DFT results

formula & symmetry & case & theory & remark & result & measured \\
\hline
Zr₂TlC & P6₃/mmc, No. 194 & - & r²SCAN & - & lattice constant a 3.380 Å; lattice constant c 15.002 Å & a = 3.36, c = 14.78 Å (experimental value quoted in a DFT paper's table) \\
aqueous cleavage of the Zn-O bond of Zn(OH)(H2O)2-OIn(OH)2(H2O) (a cluster model of an oxide of In, Ga, Zn or Sn, such as IGZO or ITO) by HF with H3O⁺ & - & 3 further explicit waters, etchant at 1 mol/L, its parts already together, a path on which the metal first binds the new group & ωB97M-V/SMD//B3LYP-D4 & this method missed its lab check; includes the metal's uptake of water; the metal may hold too few waters; forms with a further bridge, which can be much lower, were left out & electronic energy of the reactant complex relative to the separated reactants -183.8 kJ/mol; electronic energy of the first transition state relative to the separated reactants (Zn-F forms) -167.8 kJ/mol; electronic energy of the intermediate relative to the separated reactants (with the bond whole and a new group other than water on the metal) -188.6 kJ/mol; electronic energy of the second transition state relative to the separated reactants (Zn-O breaks) -143.5 kJ/mol; electronic energy of the product complex relative to the separated reactants -149.9 kJ/mol & - \\
atomic Rh adsorbed on Rh(111) precovered with 9.9 AlCl per nm² & - & 1.01 nm² cell & rev-vdW-DF2 & - & net Bader charge on the adsorbate -0.85 e; work function change on adsorption -0.02 eV; highest harmonic wavenumber of the adsorbate 193 cm-1 & - \\
Ru (0001), bare & - & tetrakis(tert-butoxo)hafnium adsorbed on a full inhibitor layer of bis(dimethylamino)dimethylsilane (bound by SiMe2(NMe2)2 → SiC6H17N2* + ½ H2; 1.9 per nm²), 1.57 nm² cell & transition-state theory on r2SCAN+rVV10 & not checked against measurements; with estimated vibrations & Arrhenius activation energy of molecular desorption (250 °C) 0.82 eV; log10 of the prefactor of molecular desorption in s⁻¹ (250 °C) 20.8; log10 of the rate constant of molecular desorption in s⁻¹ (150 °C) 11.0; log10 of the rate constant of molecular desorption in s⁻¹ (250 °C) 12.9 & - \\
Hf(NMe2)4 adsorbed on β-Si3N4(0001) with 6.0 F and 6.0 NH per nm² & - & coverage 0.67 per nm², intact & CCSD(T)-corrected RPA+rSE//r2SCAN+rVV10 & not checked against measurements; the cluster correction is less sure than usual & adsorption energy (negative if bound) -0.55 eV & - \\
ZnO (P63mc) with Ge on 2.78% of the Zn sites (1.2×10²¹ cm⁻³) & - & periodic array of neutral dopants, at the undoped r2SCAN lattice, no spin-orbit coupling & TASK on r2SCAN geometries & not checked against measurements; the Fermi level is uncertain & Fermi level above the conduction band edge 1.624 eV & - \\
monoclinic ZrO₂ & - & Ti-for-Zr substitution, charge -2, spin 1, about C1 symmetry, nucleus: Zr with 7 O at 1.98 to 2.32 Å, 3.93 Å from the atom with the most spin & r2SCAN on HSE06 geometries & hardly checked against measurements for such a metal; the isotropic part is numerically unsure by about 3 MHz; the isotropic part lacks core polarization; in a test radical the isotropic part was over 25% off the all-electron value & isotropic ⁹¹Zr hyperfine coupling a 1.77 MHz & - \\
oxygen vacancy near the a-HfO₂/a-InGa₃Zn₂O₈ interface & - & 1.0 Å into the amorphous HfO2 from interface 1, at a site bonded to 3 Hf, Fermi level at the VBM of amorphous InGa3Zn2O8, against O2 molecules & HSE & one site in one model; includes a wider rearrangement of the stack; a lower structure may be missing; not checked against measurements & formation energy (charge +2) -2.70 eV & - \\
body-centered cubic Rb & - & r2SCAN structure & HSE06 + Boltzmann transport with a constant relaxation time & the same calculation in r2SCAN missed its lab check on Hall coefficients for a constant mean free path & ordinary weak-field Hall coefficient at 295 K (negative if electron-like) -5.90 ×10⁻¹⁰ m³/C & - \\
gaseous TiPhCl3 & - & name: trichloro(phenyl)titanium & ωB97M-V//ωB97X-D3(BJ) & - & Ti 3d share of the extra electron's orbital in the relaxed anion 76 %; Cl 3p share of the extra electron's orbital in the relaxed anion 11 %; C 2p share of the extra electron's orbital in the relaxed anion 6 %; share of the extra electron's orbital in the relaxed anion that lies outside the free atoms' occupied shells 6 %; root-mean-square radius of the extra electron's orbital in the relaxed anion 1.5 Å & - \\
hydroxyl-covered α-Al₂O₃(0001) bearing 5.1 bridging and 5.1 terminal OH per nm² & - & - & PBEsol ΔSCF on r2SCAN+rVV10 geometries & its calibration, in a metal, may not carry over & core-level Al 2p3/2 binding energy (interior line, about 6 Å deep, from the vacuum level, calibrated to one measured line) 79.46 eV & - \\
gaseous WO2F2 & - & name: difluorodioxotungsten & binary-encounter-Bethe (BEB) theory on Hartree-Fock orbitals with an ωB97M-V threshold & not checked against measurements; Hartree-Fock's electronic state may differ from DFT's & total electron-impact ionization cross section at 15 eV 0.158 Å²; total electron-impact ionization cross section at 20 eV 1.04 Å²; total electron-impact ionization cross section at 30 eV 3.42 Å²; total electron-impact ionization cross section at 50 eV 5.99 Å²; total electron-impact ionization cross section at 70 eV 7.08 Å²; total electron-impact ionization cross section at 100 eV 7.60 Å² & - \\